Simulation summary

hybrid DFT (HSE06) predicts that alpha-tungsten monocarbide ((11-20) biaxial strain, ε = -3%) (remark: without LO-TO splitting) has an ω_max(Γ) of 700 cm^-1.
SevenNet-0 (machine-learned potential) predicts that NbInSn (space group Cmcm) (on the lattice of ZrInSn) (remark: without LO-TO splitting) has an ω_max(Γ) of 187 cm^-1.
GFN1-xTB (tight binding) gives ordered InP0.75Sb0.25 (space group P3m1) (remark: without LO-TO splitting) an ω_max(Γ) of 340 cm^-1.
DFT-PBEsol gives polonium(IV) oxide (space group Fm-3m) (remark: without LO-TO splitting) an ω_max(Γ) of 454 cm^-1.
r2SCAN+D3(BJ) gives 3R-niobium(IV) sulfide (+0.75% shear deformation between [11-20] and [1-100]) (remark: without LO-TO splitting) an ω_max(Γ) of 392 cm^-1. As measured, unstrained NbS2 (3-layer polytype, R3m) has a highest zone-centre phonon of 450 cm⁻¹ (Raman spectroscopy).
DFT-PBEsol gives zinc-blende beryllium monosulfide (space group F-43m) ((001) biaxial strain, ε = -3%) (remark: without LO-TO splitting) an ω_max(Γ) of 608 cm^-1.
PET-OMat-S (machine-learned potential) gives Al2STe2 (space group Imm2) (remark: without LO-TO splitting) an ω_max(Γ) of 456 cm^-1.
PET-MAD-S 1.6 (machine-learned potential) gives Mg2Zn4TeSSe4 (space group C2/m) (same cell size and shape as Mg2Cd4TeSSe4) (remark: without LO-TO splitting) an ω_max(Γ) of 248 cm^-1.
DFT (r2SCAN) predicts that yttrium oxide fluoride (space group P21/c) (remark: without LO-TO splitting) has an ω_max(Γ) of 611 cm^-1.
r2SCAN+rVV10 predicts that CH4 (space group C2/c) (at 8 GPa) (remark: without LO-TO splitting) has an ω_max(Γ) of 3248 cm^-1.
PET-OMat-S (machine-learned potential) predicts that Rh2MgIn (space group P4/mmm) (remark: without LO-TO splitting) has an ω_max(Γ) of 294 cm^-1.
CHGNet 0.3.0+D3(BJ) (machine-learned potential) gives δ-gallium monoselenide (space group P63mc) (+2% strain along [11-20], no Poisson relaxation) (remark: without LO-TO splitting) an ω_max(Γ) of 195 cm^-1. In experiments on unstrained GaSe (ε, P-6m2), the highest zone-centre phonon is 307.8 cm⁻¹ (single crystal, 298 K, A1', highest Raman-active mode, Raman scattering).
DFT (r2SCAN) predicts that MgCdZn5O7 (space group R3m) (remark: without LO-TO splitting) has an ω_max(Γ) of 649 cm^-1.
hybrid DFT (HSE06) gives omega-phase titanium (remark: without LO-TO splitting) an ω_max(Γ) of 251 cm^-1.
WC gives BaCaAuP (space group F-43m) (remark: without LO-TO splitting) an ω_max(Γ) of 157 cm^-1.
PET-MAD-S 1.6 (machine-learned potential) gives SrCaGa (space group P4/nmm) (remark: without LO-TO splitting) an ω_max(Γ) of 209 cm^-1.
PET-OMat-S (machine-learned potential) predicts that TiCr2 (space group Fd-3m) (+1% strain along [111], no Poisson relaxation) (remark: without LO-TO splitting) has an ω_max(Γ) of 406 cm^-1.
HISS predicts that Sr2ZnO2Cl2 (space group I4/mmm) (remark: without LO-TO splitting) has an ω_max(Γ) of 521 cm^-1.
hybrid DFT (HSE06) predicts that germanium carbide (space group P42/mnm) (remark: without LO-TO splitting) has an ω_max(Γ) of 835 cm^-1.
SOGGA gives Zn3SeTe2 (space group P63mc) (remark: without LO-TO splitting) an ω_max(Γ) of 233 cm^-1.
DFT (r2SCAN) gives Cd3SnS2Se2 (space group Cmmm) (remark: without LO-TO splitting) an ω_max(Γ) of 217 cm^-1.
DFT (r2SCAN) predicts that WPtCu (space group P4/nmm) ((110) biaxial strain, ε = +1%) (remark: without LO-TO splitting) has an ω_max(Γ) of 224 cm^-1.
PET-OMAD-S (machine-learned potential) gives chalcopyrite copper aluminium disulphide ((110) biaxial strain, ε = +1.5%) (remark: without LO-TO splitting) an ω_max(Γ) of 421 cm^-1. Measurements on unstrained CuAlS2 (I-42d) find a highest zone-centre phonon of 446 cm⁻¹ (single crystal, 300 K, Raman scattering).
DFT-PBEsol predicts that RuGe2 (space group Pnnm) (remark: without LO-TO splitting) has an ω_max(Γ) of 279 cm^-1.